Simulation summary

When Ge3MoO6 (space group P-1) is calculated with r²SCAN+U+rVV10, the magnetic moment per atom is 0.00 μB per atom.

When MoMn$_{3}$N$_{4}$ (space group P6$_{3}$/mmc) is calculated with r2SCAN meta-GGA, the crystallographic density D$_{x}$ is 6.84 g/cm^3, the signed distance to the hull of all other phases (positive above) is 9 meV atom⁻¹ and the DOS at E$_{F}$ is 0.05 per eV per atom.

When the niobium arsenide(110) surface (space group I4$_{1}$md) is calculated with r2SCAN meta-GGA, the γ$_{surf}$ is 1.98 J/m2.

We ran r2SCAN meta-GGA on Ga2TaO5 (space group P21/c) and found that its crystallographic density D$_{x}$ is 6.99 g/cm^3, its signed distance to the hull of all other phases (positive above) is 44 meV atom⁻¹ and its cohesive energy E$_{c}$ is 5.89 eV/atom.

We ran r2SCAN meta-GGA on RbNdTa2O6 (space group P-1) and found that its atomic volume is 16.4 A^3/atom.

We ran r2SCAN meta-GGA on SnGe$_{5}$Si (space group P$\bar{1}$) and found that its crystallographic density D$_{x}$ is 5.05 g/cm^3 and its signed distance to the hull of all other phases (positive above) is 30 meV atom⁻¹.

We ran r²SCAN+U on Mn4VO5 (space group I4/m) and found that its magnetic moment per atom is 0.00 μB per atom.

We ran r²SCAN+U+rVV10 on CrCoF$_{7}$ (space group I$\bar{4}$) and found that its crystallographic density D$_{x}$ is 3.80 g/cm^3 and its signed distance to the hull of all other phases (positive above) is 23 meV atom⁻¹.

We ran r2SCAN meta-GGA on spinel ZnCr2S4 (space group Fd-3m) and found that its B$_{0}$ is 96 GPa. In the lab, ZnCr2S4 (Fd-3m) shows a bulk modulus of 96 GPa (300 K, synchrotron powder XRD in a diamond anvil cell with helium).

When ScSb$_{3}$S$_{6}$ (space group P2$_{1}$/m) is calculated with r²SCAN+rVV10, the magnetic moment per atom is 0.00 μB per atom.

We ran r2SCAN meta-GGA on niobium(V) oxide (space group Pmmn) (nonmagnetic calculation) and found that its formation enthalpy is -2.88 eV/atom. Experiment gives Nb2O5 (phase not stated) a formation enthalpy of -462.96 kcal/mol (298 K).

We ran r2SCAN meta-GGA on rhodium vanadate (space group I4$_{1}$md) and found that its magnetic moment per atom is 0.00 μB per atom.

We ran GGA-PBEsol on Li5NiN2 (space group P-3m1) and found that its magnetic moment per atom is 0.12 μB per atom.

We ran the learned potential PET-MAD, at its own relaxed structure and not DFT's on IrBaTe$_{3}$ (space group C2/m) and found that its MLIP-relaxed volume is 29.86 A^3/atom, its E$_{f}$ (MLIP energies, MLIP-relaxed geometries) is -0.940 eV/atom and its ML-potential decomposition energy (negative if stable, all structures relaxed with the same potential) is 139 meV atom⁻¹.

When RuMoHf (space group P4mm) is calculated with r2SCAN meta-GGA, the formation enthalpy is -0.56 eV/atom.

When ZnSn2SiO5 (space group I4mm) is calculated with r²SCAN+rVV10, the magnetic moment per atom is 0.00 μB per atom.

When Bi$_{2}$SbTe$_{5}$ (space group R3m) is calculated with r²SCAN+rVV10, the atomic volume is 34.2 A^3/atom.

When TiLi$_{6}$Si (space group Cmcm) is calculated with r2SCAN meta-GGA, the magnetic moment per atom is 0.00 μB per atom.

We ran r2SCAN meta-GGA on Co$_{4}$Fe$_{2}$K$_{3}$As$_{6}$ (space group C2/m) and found that its G is 26 GPa and its Young's modulus is 64 GPa.

When Sn$_{3}$InSb (space group Cm) is calculated with r²SCAN+rVV10, the B$_{0}$ is 56 GPa.

We ran r2SCAN meta-GGA on MgLi$_{6}$Se$_{4}$ (space group P$\bar{4}$2m) and found that its crystallographic density D$_{x}$ is 2.95 g/cm^3, its signed distance to the hull of all other phases (positive above) is 39 meV atom⁻¹ and its cohesive energy E$_{c}$ is 3.33 eV/atom.

When CdMnGeO4 (space group P4122) is calculated with r²SCAN+U+rVV10, the G is 50 GPa and the Young's modulus is 135 GPa.

When Li$_{2}$VPO$_{4}$F$_{2}$ (space group P2$_{1}$/c) is calculated with r²SCAN+U (remark: the magnetic order is undecided), the magnetic moment per atom is 0.20 μB per atom.

We ran r2SCAN meta-GGA on Ru$_{7}$La$_{3}$ (space group P321) and found that its atomic volume is 20.0 A^3/atom.